Simulation summary

crystal	space group	system	functional	remark	mean atomic volume [Å³/atom]	experimental value
La4MnOS6	#186	-	PET-OMat-S (machine-learned potential)	not the ground state	22.4	volume = 22.12 Å³/atom (diffraction)
YRu2P2	#139	-2% uniaxial strain along [001]	r²SCAN+SOC	-	15.4	-